Fe₂LiRbO₄ in No. 14 by r2SCAN+U => site magnetic moment (max.) 3.70 μ_B, μ_0M 0.00 T, energy advantage of parallel spin alignment over the best alternative arrangement -274 meV per magnetic atom
Ru₃CrO₈ in No. 65 by r2SCAN => site magnetic moment (max.) 2.02 μ_B, μ_0M 0.04 T, absolute spin polarisation at the Fermi level 20 %, energy advantage of parallel spin alignment over the best alternative arrangement -77 meV per magnetic atom
AlF₃ in No. 160 by r2SCAN => ρ 2.64 g/cm^3, E_hull (compound itself excluded from the hull) 245 meV per atom, cohesive energy 5.18 eV atom⁻¹ [experimental value: AlF3 (R-3c): density 3.197 g/cm³ (293 K), cohesive energy 2067.5 kJ/mol (298 K, enthalpy of atomisation at 298.15 K)]
Al₃MnGe in No. 63 by r2SCAN => site magnetic moment (max.) 3.16 μ_B, μ_0M 0.00 T, absolute spin polarisation at the Fermi level 0.00 %, energy advantage of parallel spin alignment over the best alternative arrangement -51 meV per magnetic atom
Co4Ni4Zn in I4/mmm by r2SCAN => rigidity modulus 86 GPa, Young's modulus E 225 GPa
chalcopyrite AlCuS₂ by AFQMC on cohesion (against r2SCAN+rVV10) => AFQMC correction to the cohesive energy -0.14 eV atom⁻¹
Mn₃Y₂P₄ in No. 166 by r2SCAN+rVV10 => site magnetic moment (max.) 4.18 μ_B, μ_0M 0.00 T, absolute spin polarisation at the Fermi level 0.00 %, energy advantage of parallel spin alignment over the best alternative arrangement -194 meV per magnetic atom
CoSc₂Si₂ in No. 12 by r2SCAN (remark: the magnetic order is undecided) => site magnetic moment (max.) 0.66 μ_B, μ_0M 0.02 T, absolute spin polarisation at the Fermi level 29 %, energy advantage of parallel spin alignment over the best alternative arrangement 0.0 meV per magnetic atom
WScAs₃ in No. 11 by r2SCAN+rVV10 => ρ 8.10 g/cm^3, E_hull (compound itself excluded from the hull) 103 meV per atom, cohesive energy 4.96 eV atom⁻¹, DOS at the Fermi level 0.32 per eV per atom
ZnCuMnP₂ in No. 8 by r2SCAN+rVV10 => site magnetic moment (max.) 3.74 μ_B, μ_0M 0.03 T, absolute spin polarisation at the Fermi level 16 %, energy advantage of parallel spin alignment over the best alternative arrangement -107 meV per magnetic atom
VRhS₃ in No. 156 by r2SCAN+rVV10 => volume per atom 16.2 A^3/atom
Al₆Ge in No. 38 by r2SCAN => calculated VBM–CBM gap 0.00 eV
Sr₂ON₂ in No. 141 by r2SCAN => site magnetic moment (max.) 0.25 μ_B, μ_0M 0.00 T, energy advantage of parallel spin alignment over the best alternative arrangement -66 meV per magnetic atom
Pd₁₁Ni₂Sr₅ in No. 166, (101̄1) face by r2SCAN => E_surf 1.18 J/m2
GaWRu₂ in No. 225 by PBEsol => ρ 13.48 g/cm^3, E_hull (compound itself excluded from the hull) 92 meV per atom, DOS at the Fermi level 1.30 per eV per atom
YAsO4 in Cmcm by r2SCAN => ρ 4.36 g/cm^3, E_hull (compound itself excluded from the hull) 105 meV per atom, cohesive energy 5.57 eV atom⁻¹ [experimental value: YAsO4 (chernovite, I41/amd): density 4.87 g/cm³]
Al₃O₅H in No. 12 by the learned potential PET-MAD, at its own relaxed structure and not DFT's => volume V after geometry optimisation with a machine-learned force field 8.57 A^3/atom, MLIP formation energy (MLIP-relaxed structures) -2.850 eV atom⁻¹, ΔE_MLIP vs. competing phases (all phases MLIP-relaxed) 98 meV per atom
Ir₇Co in No. 225, (111) face by r2SCAN => E_surf 2.46 J/m2
NbCuSiSb in Cmcm by r2SCAN+rVV10 => formation enthalpy -0.35 eV atom⁻¹
GaSe in No. 58 by vdW-DF-cx => volume per atom 22.4 A^3/atom [experimental value: GaSe (P63/mmc): volume 24.13 Å³/atom (diffraction)]
FeTi₅Sb₂ in No. 140 by r2SCAN (remark: the magnetic order is undecided) => net spin moment 0.31 μB/atom
PdMn₆Ta in No. 38 by r2SCAN => formation enthalpy -0.06 eV atom⁻¹
MoSrO₃ in No. 15 by r2SCAN => ρ 5.99 g/cm^3, E_hull (compound itself excluded from the hull) 39 meV per atom, cohesive energy 5.79 eV atom⁻¹, DOS at the Fermi level 0.25 per eV per atom [experimental value: MoSrO3 (perovskite, Pm-3m): density 6.12 g/cm³ (from unit-cell volume)]
Ir₃O₅ in No. 15 by r2SCAN => volume per atom 11.1 A^3/atom
NbGaCoS₄ in No. 6 by r2SCAN+rVV10 => calculated VBM–CBM gap 0.89 eV
CuPtFeCrW₄ in No. 129 by r2SCAN => volume per atom 14.6 A^3/atom
CuHfO3 in P-1 by r2SCAN => formation enthalpy -2.51 eV atom⁻¹
RuSnPd₂Te₆ in No. 10 by r2SCAN+rVV10 => volume per atom 24.6 A^3/atom
ZnGa2S4 in Fd-3m by PBEsol => volume per atom 18.3 A^3/atom
GaCaSb₂ in No. 55 by PET-MAD, harmonic, on a structure that the potential relaxed and DFT didn't => wavenumber of the lowest-lying q = 0 optical phonon computed with an ML potential (negative for an unstable mode) 8 cm⁻¹, MLIP highest zone-center phonon frequency without the non-analytical correction 205 cm⁻¹, lowest cell-doubling zone-boundary phonon frequency (MLIP, imaginary modes shown as negative) 13 cm⁻¹, largest imaginary phonon frequency from a machine-learning potential (given as negative, 0 if none) 0 cm⁻¹, highest phonon frequency from a machine-learned interatomic potential 209 cm⁻¹, MLIP-predicted mean phonon wavenumber 125 cm⁻¹
CuCdAlTe3 in Cm, (010) surface by r2SCAN+rVV10 => ionisation energy 5.08 eV
CoTiW2S6 in Pbcm by r2SCAN+rVV10 => site magnetic moment (max.) 1.89 μ_B, μ_0M 0.00 T, absolute spin polarisation at the Fermi level 9 %, energy advantage of parallel spin alignment over the best alternative arrangement -75 meV per magnetic atom